Computed values

Within PBEsol, SrRh₂O₆ in P3̄1m is found to have an electronic density of states near the Fermi level (within about 0.4 eV) of 0.756 states/eV per atom, a spin polarisation near the Fermi level of 1.48 % and a highest spin moment of any atom of 0.239 μB.
The neutral point defect V_{In} (site 1 of 3) in In₃Al₃N₄As₂ in Cm (simulation box of 36 atoms) was studied in r2SCAN, where its electronic density of states near the Fermi level (within about 0.4 eV) equals 0.139 states/eV per atom.
The point defect Ta_{Ca} in CaV₂O₆ (calcium metavanadate) in C2/m (with 16.7% tantalum) was studied in HSE06, where its calculated electronic gap between occupied and empty levels equals 2.442 eV, its total magnetization of the cell equals 3 μB and its highest spin moment of any atom equals 0.760 μB.
In₂Si₂O₇ (indium pyrosilicate) in Fd3̄m was studied in M06-SX, where its calculated largest gap near E_F equals 4.270 eV and its calculated electronic gap between occupied and empty levels equals 4.270 eV.
Within PBEsol, the (001) surface of Lu₅Ir₂ in C2/c (10.4 Å thick film) is found to have a γ_surf of 1.4 J m⁻².
The point defect P_{S} (next to 3 Mo) in WMoSTe₃ in P3m1 (on 1 of 6 sublattice sites) was studied in r2SCAN (remark: doubtful: it includes the strain energy of another functional's geometry), where its substitution energy E_sub equals 1.3 eV.
Within mBEEF, the (100) surface of CaHfV₂O₈ in I4̄m2 (10.5 Å thick film) is found to have an ionization potential of 7.9 eV.
Lu substituting for La in La3ZnAlS7 in P63 (1 in 12) was studied in vdW-DF-cx (remark: doubtful: it includes the strain energy of another functional's geometry), where its substitution energy E_sub equals 0.9 eV.
In experiments on undoped CuAlTe2 (I-42d), the band gap is 2.18 eV (single crystal, 80 K, absorption edge from transmission and reflection). Within DD-RSH-CAM, the point defect Nb_{Cu} in CuAlTe₂ (copper aluminum telluride) in I4̄2d (on 1 of 8 sublattice sites) (remark: doubtful) is found to have a calculated largest gap near E_F of 0.827 eV and a calculated electronic gap between occupied and empty levels of 0.827 eV.
Within r2SCAN, the (100) surface of Ba₂CuN₂ in I4/mmm (8.0 Å thick film) is found to have an avg. NN distance r_NN of 2.099 Å, a film thickness (nucleus to nucleus) of 6.318 Å and a shortest nearest-neighbor distance of 1.763 Å.
The (001) surface of SrTlO2Br in P21/m (16.4 Å film) was studied in r2SCAN, where its γ_surf equals 0.5 J m⁻².
Within HSE06, the (112̄0) surface of Ba₂H₃I in P3̄m1 (6.7 Å thick film) is found to have a γ_surf of 0.4 J m⁻².